* hexagonal Cr3Mn3BP2 [P-62m, no. 189]: GGA-PBE calculated energy band gap 0.0 eV
* orthorhombic cesium lutetium selenide (CsLu5Se8) [Immm, no. 71]: HSE calculated energy band gap 2.2 eV
* beta-NaFeO2-type LISe: HSE calculated energy band gap 2.7 eV [experiment: band gap = 2.86 eV (orthorhombic, direct)]
* rock-salt HfN [Fm-3m]: GGA-PBE calculated energy band gap 0.0 eV [experiment: band gap = 0 eV (a metal, no gap)]
* Cs2NiI4 [Cmcm]: r²SCAN+rVV10 calculated energy band gap 1.6 eV
* tetragonal NaTlPb2 intermetallic [P4/mmm, no. 123]: r²SCAN calculated energy band gap 0.0 eV
* trigonal cesium rubidium potassium sulfide (CsRb2KS4) [P31m, no. 157]: GW (G₀W₀@HSE06) calculated energy band gap 4.3 eV
* orthorhombic Fe2RuAl6 intermetallic [C222, no. 21]: HSE calculated energy band gap 0.0 eV
* orthorhombic BaAu2SiS4 [C2221, no. 20]: HSEsol calculated energy band gap 1.7 eV
* rhombohedral ZnCr2TeSe3 [R-3m, no. 166]: r²SCAN calculated energy band gap 0.2 eV
* cubic Rb2Hg intermetallic [Fm-3m, no. 225]: GGA-PBE calculated energy band gap 0.0 eV
* trigonal Fe(CN)2 [P-31m, no. 162]: r²SCAN calculated energy band gap 1.1 eV